Computed values

1. C2 Ge2 Si3 Sn1 in Amm2: PBEsol lattice constant a 3.797 Å, lattice constant b 6.357 Å, lattice constant c 10.80 Å, density 4.743 g/cm³, mean distance to the nearest neighbour 2.068 Å, shortest distance from Si to its first shell of neighbours 1.884 Å
2. hcp yttrium in P6₃/mmc: PBE lattice constant a 3.655 Å, lattice constant c 5.680 Å, density 4.494 g/cm³, mean distance to the nearest neighbour 3.538 Å, shortest distance from Y to its first shell of neighbours 3.538 Å, longest distance from Y to its first shell of neighbours 3.655 Å [lab value: a = 3.647, c = 5.731 Å (α), density 4.46 g/cm³ (298 K, given as specific gravity)]
3. Br5 Cl1 Rb6 in C2/m: r2SCAN lattice constant a 11.61 Å, lattice constant b 8.197 Å, lattice constant c 9.154 Å, density 3.811 g/cm³, mean distance to the nearest neighbour 3.520 Å, β of the conventional cell 108.5 °
4. F9 Mn2 Na1 Pb1 in C2/c: PBE+U lattice constant a 7.152 Å, lattice constant b 13.24 Å, lattice constant c 7.793 Å, β of the conventional cell 92.00 °
5. TiO₂ (titania) in P3₁21, pressurized to 5 GPa: PBE lattice constant a 5.106 Å, lattice constant c 5.763 Å, density 3.058 g/cm³, mean distance to the nearest neighbour 1.814 Å, mean distance from the Ti site to its 4 nearest neighbours 1.818 Å [lab value: TiO2 (rutile, P42/mnm) at ambient pressure: density 4.25 g/cm³ (synthetic)]
6. TiMo3Al2C2 in P3m1, +2% uniaxial strain along [0001]: PBEsol lattice constant a 2.983 Å, lattice constant c 13.69 Å, density 6.511 g/cm³, mean distance to the nearest neighbour 2.267 Å, shortest distance from Mo to its first shell of neighbours 2.100 Å, longest distance from Mo to its first shell of neighbours 2.106 Å
7. C2 Cu1 In1 O6 in R3̄, (0001) in-plane biaxial strain of +2.25%: PBE lattice constant a 4.959 Å, lattice constant c 15.70 Å, density 4.447 g/cm³, mean distance to the nearest neighbour 1.494 Å, shortest distance from In to its first shell of neighbours 2.217 Å, longest distance from In to its first shell of neighbours 2.217 Å
8. löllingite-type ruthenium diarsenide, +1.5% strain applied along the [010] axis: PBEsol lattice constant a 5.404 Å, lattice constant b 6.262 Å, lattice constant c 2.966 Å, density 8.303 g/cm³, mean distance to the nearest neighbour 2.457 Å, shortest distance from Ru to its first shell of neighbours 2.457 Å [lab value: RuAs2 (Pnnm): a = 5.41, b = 6.17 Å (on the paper's own axes); unstrained RuAs2 (loellingite, Pnnm): density 8.364 g/cm³ (298 K)]
9. Zn₂As₂O₇ (zinc pyroarsenate) in C2/m, (010) in-plane biaxial strain of -2%: r2SCAN lattice constant a 6.518 Å, lattice constant b 8.696 Å, lattice constant c 4.711 Å, density 5.040 g/cm³, mean distance to the nearest neighbour 1.748 Å, shortest distance from O to its first shell of neighbours 1.683 Å
10. Co1 Mo1 Ru1 Ti3 in P4mm: PBE lattice constant a 3.078 Å, lattice constant c 9.227 Å, density 7.590 g/cm³, mean distance to the nearest neighbour 2.650 Å, shortest distance from Mo to its first shell of neighbours 2.682 Å, longest distance from Mo to its first shell of neighbours 2.707 Å
11. Ce3 Tl1 in Pm3̄m: PBEsol lattice constant a 4.710 Å, density 9.929 g/cm³, mean distance to the nearest neighbour 3.330 Å, shortest distance from Tl to its first shell of neighbours 3.330 Å, longest distance from Tl to its first shell of neighbours 3.330 Å
12. Mn1 Ni1 O12 V4 in C2: PBE+U lattice constant a 10.21 Å, lattice constant b 9.192 Å, lattice constant c 5.914 Å, β of the conventional cell 110.9 °
13. In₂Te₅ (diindium pentatelluride) in I4/m, +2.25% strain applied along the [001] axis: PBEsol lattice constant a 7.956 Å, lattice constant c 7.456 Å, density 6.105 g/cm³, mean distance to the nearest neighbour 2.864 Å, shortest distance from In to its first shell of neighbours 2.838 Å, longest distance from In to its first shell of neighbours 2.838 Å
14. CuCoV2O7 in C2: PBE+U lattice constant a 7.759 Å, lattice constant b 8.187 Å, lattice constant c 10.27 Å, β of the conventional cell 109.8 °
15. Mo2N in I41/amd, -3% biaxial strain in the (001) plane: PBEsol lattice constant a 4.089 Å, lattice constant c 8.200 Å, density 9.974 g/cm³, mean distance to the nearest neighbour 2.045 Å, shortest distance from N to its first shell of neighbours 2.045 Å, longest distance from N to its first shell of neighbours 2.107 Å [lab value: unstrained Mo2N (tetragonal, I41/amd): a = 4.21, c = 8.06 Å; unstrained Mo2N (β, tetragonal, I41/amd): density 9.3 g/cm³]
16. Al1 Ga3 O6 in Cm, (001) in-plane biaxial strain of +3%: PBEsol lattice constant a 12.51 Å, lattice constant b 3.097 Å, lattice constant c 5.693 Å, density 5.164 g/cm³, mean distance to the nearest neighbour 1.874 Å, shortest distance from O to its first shell of neighbours 1.839 Å